Calculated properties

Task: estimate the evGW0@r2SCAN result for CsYSeTe in R3m.
Answer: theoretical band gap 2.91 eV

Task: estimate the DD-RSH-CAM result for Sn₃S₂Se₄ in P3m1 (+1% uniaxial strain along [0001], other dimensions held).
Answer: theoretical band gap 1.50 eV

Task: estimate the HSE result for V₃W₅ in Im3̄m (+1.5% biaxial strain in the (110) plane).
Answer: theoretical band gap 0.00 eV

Q: What does HSE06+D3 give for α-nitrogen (N) (at 1.5 GPa)?
A: The theoretical band gap is 9.20 eV.
As measured, N2 (Pa-3) has an optical gap of 8.5 eV (film, 6 K, VUV absorption).

Q: What does HSE give for TiCu₂Ge in P4/mmm?
A: The theoretical band gap is 0.00 eV.

Q: What does r2SCAN+D3(BJ) give for Ga₂TeS in R3m (at 2 GPa)?
A: The theoretical band gap is 0.83 eV.

Q: What does r²SCAN give for Ba₂Ir₂CoRhB₄ in C222?
A: The theoretical band gap is 0.00 eV.

Q: What does optB88-vdW give for KGe2H3O5 in P1?
A: The theoretical band gap is 1.57 eV.

Task: estimate the r2SCAN+D3(BJ) result for calcium ferrite-type CaAl2O4 in Pnma.
Answer: theoretical band gap 5.48 eV

Q: What does HSE give for Rb2AuCuSe2 in C2/m (+2% uniaxial strain along [001])?
A: The theoretical band gap is 2.41 eV.

Task: estimate the HSE result for Au₃NbTe₄ in P4̄3m.
Answer: theoretical band gap 1.51 eV

Q: What does HSEsol give for 3R-WS₂ (+1.2% shear strain between [11-20] and [1-100])?
A: The theoretical band gap is 1.64 eV.
Experimentally, unstrained WS2 (3R, R3m) has an optical gap of 2.07 eV.

Q: What does GGA-PBEsol give for chalcopyrite BeGeN₂ (+2.4% biaxial strain in the (001) plane)?
A: The theoretical band gap is 2.87 eV.
As measured, unstrained BeGeN2 (Pmc21) has a band gap of 4.9 eV (powder, diffuse reflectance).

Task: estimate the HSE result for Ta₃Cd in Cmmm.
Answer: theoretical band gap 0.00 eV

Q: What does M11 give for MgHg₂WN₄ in I4̄2m?
A: The theoretical band gap is 6.05 eV.

Task: estimate the r²SCAN result for K₅AuP₂ in R3̄m.
Answer: theoretical band gap 1.51 eV

Task: estimate the vdW-DF3-opt2 result for V₃Cr in Fm3̄m.
Answer: theoretical band gap 0.00 eV

Q: What does HSE give for Rh2In3 in P-3m1 (-0.8% uniaxial strain along [0001])?
A: The theoretical band gap is 0.00 eV.

Q: What does TM give for In₂NAs in P3m1 (+1.5% biaxial strain in the (10-10) plane)?
A: The theoretical band gap is 0.00 eV.

Task: estimate the HSE result for Mg₄Te₃Se in P6₃mc.
Answer: theoretical band gap 3.19 eV

Q: What does LDA give for LiCaRuGa₃ in R3m (-1.5% biaxial strain in the (0001) plane)?
A: The theoretical band gap is 0.00 eV.

Q: What does r²SCAN give for BaZnInSn in R3m?
A: The theoretical band gap is 0.00 eV.

Q: What does rev-vdW-DF2 give for CrB-type NbB in Cmcm?
A: The theoretical band gap is 0.00 eV.
Experimentally, it has a band gap of 0 eV (B_f, a metal, no gap).

Task: estimate the r²SCAN result for Au₃GaSb₂ in I4/mmm (on the lattice of Au3InSb2).
Answer: theoretical band gap 0.00 eV

Q: What does GW (G0W0@HSE06) give for MgBi₄O₈ in P1̄ (+2% biaxial strain in the (001) plane)?
A: The theoretical band gap is 2.43 eV.

Q: What does HSE give for ZrTi₂Pt₃GeSi₂ in Cm?
A: The theoretical band gap is 1.74 eV.

Q: What does HSE give for HfZnAl₂ in Cmmm?
A: The theoretical band gap is 0.00 eV.

Q: What does r²SCAN give for RuBr₃ in C2/m?
A: The theoretical band gap is 0.00 eV.

Task: estimate the HSEsol+SOC result for Ta₃VC₂Si₂ in Pm.
Answer: theoretical band gap 0.00 eV

Task: estimate the HSEsol result for CoNi₃Mn₂ in P3m1 (remark: doubtful: the cell isn't fully relaxed).
Answer: theoretical band gap 0.00 eV

Task: estimate the evGW0@r2SCAN result for GaAl₂As₂Bi in Cm (on the lattice of GaAl2As2Sb).
Answer: theoretical band gap 1.35 eV

Q: What does r²SCAN give for TaNbAsP in Cm?
A: The theoretical band gap is 0.00 eV.